Simulation summary

Crystal & measured & Theory & Volume [Å³/atom] \\
\hline
auricupride (Cu$_{3}$Au) & volume = 13.08 Å³/atom (diffraction) & EAM (force field) & 13.2 \\